Q: What does r²SCAN+rVV10 give for cubic Cd2Ta2O7 (space group #227)?
A: The V/N is 12.6 Å³/atom.
As measured, Cd2Ta2O7 (Fd-3m) has a volume of 12.71 Å³/atom (diffraction).

Q: What does r²SCAN+U+rVV10 give for tetragonal MgAu2O4 (space group #141)?
A: The V/N is 14.1 Å³/atom.

Q: What does r²SCAN give for orthorhombic CaZn2F6 (space group #62)?
A: The V/N is 12.3 Å³/atom.

Task: estimate the r²SCAN+rVV10 result for Tl2Ba2Ca3Cu4O12 (space group I4/mmm).
Answer: V/N 13.5 Å³/atom

Q: What does r²SCAN give for GdSeI (space group Pmmn)?
A: The V/N is 38.6 Å³/atom.

Q: What does r²SCAN+rVV10 give for monoclinic PbTeO3 (space group #11)?
A: The V/N is 16.8 Å³/atom.
When PbTeO3 (C2/c) is measured, the volume is 17.46 Å³/atom (295 K, diffraction).

Task: estimate the r²SCAN result for monoclinic Ti5Al2 (space group #12).
Answer: V/N 16.7 Å³/atom

Q: What does r²SCAN give for cubic CsGaO2 (space group #227)?
A: The V/N is 18.6 Å³/atom.

Task: estimate the HSE06 result for Ba3MoN4 (space group Pbca).
Answer: V/N 21.5 Å³/atom

Task: estimate the vdW-DF3-opt2 result for 1T-HfS2 (space group #164).
Answer: V/N 21.9 Å³/atom

Task: estimate the r²SCAN result for InAl2N3 (space group P63mc).
Answer: V/N 12.1 Å³/atom

Q: What does r²SCAN give for tetragonal BiInO4 (space group #109)?
A: The V/N is 13.4 Å³/atom.

Q: What does r²SCAN give for YNiSi2 (space group Cmcm)?
A: The V/N is 16.1 Å³/atom.

Q: What does r²SCAN give for hexagonal HfRuGe (space group #189)?
A: The V/N is 16.2 Å³/atom.

Q: What does r²SCAN give for tetragonal Pt4Ag5 (space group #139)?
A: The V/N is 16.2 Å³/atom.

Q: What does r²SCAN give for triclinic YTi53C27N27 (space group #1)?
A: The V/N is 9.9 Å³/atom.